CsPaSe3 (Pm-3m) / DD-r2SCANH with spin-orbit coupling / energy by which the lowest direct gap exceeds the band gap with the DD-r2SCANH functional 0.00 eV
rhombohedral Al₁₆Cd₂₅Ca₇As₁₆S₃₂ (R3m, no. 160) / r2SCAN+rVV10 / bulk modulus B 65 GPa
monoclinic ZnPdIrRuNiY (Cm, no. 8) / r2SCAN meta-GGA / heat of formation -0.46 eV per atom
Fe2RuPdP4 (P-1) / r2SCAN+rVV10 (remark: the magnetic order is undecided) / largest local moment 0.18 μ_B / μ0M 0.00 T / absolute DOS spin polarization at EF 4 % / ferromagnetic stabilization energy relative to the lowest competing magnetic order 0.0 meV per magnetic atom
rhombohedral TaCuO₃ (R3̄c, no. 167) / HSE06 hybrid DFT / theoretical electronic band gap 2.10 eV; vs experimental value: band gap = 2.23 eV (powder, diffuse reflectance)
Mn3Pt (P-4m2) / r2SCAN meta-GGA / heat of formation -0.47 eV per atom
rhombohedral SnSb₂Te₄ (R3̄m, no. 166) / r2SCAN+rVV10 / bulk modulus B 33 GPa; vs experimental value: bulk modulus = 31.6 GPa (300 K, high-pressure powder XRD)
Ti2MoCr (P21/m) / r2SCAN meta-GGA / largest local moment 2.70 μ_B / μ0M 0.00 T / absolute DOS spin polarization at EF 0.00 % / ferromagnetic stabilization energy relative to the lowest competing magnetic order -252 meV per magnetic atom
rhombohedral CoFeGe₂ (R3̄m, no. 166) / r2SCAN meta-GGA / volumetric mass density 7.04 g/cm³ / E_hull (compound itself excluded from the hull) 25 meV atom⁻¹ / cohesive energy of the solid 4.38 eV per atom / total density of states (TDOS) at EF 0.18 per eV per atom
monoclinic Zr₃AlN₅ (C2/m, no. 12) / r2SCAN meta-GGA / heat of formation -1.70 eV per atom
monoclinic OsNd₂LiO₆(011) surface (P2₁/c, no. 14) / r2SCAN meta-GGA / γ_surf 1.12 J/m^2
trigonal Mn₆Cr₂Ti₃Zr (P3m1, no. 156) / r2SCAN meta-GGA / net magnetization 0.58 μB/atom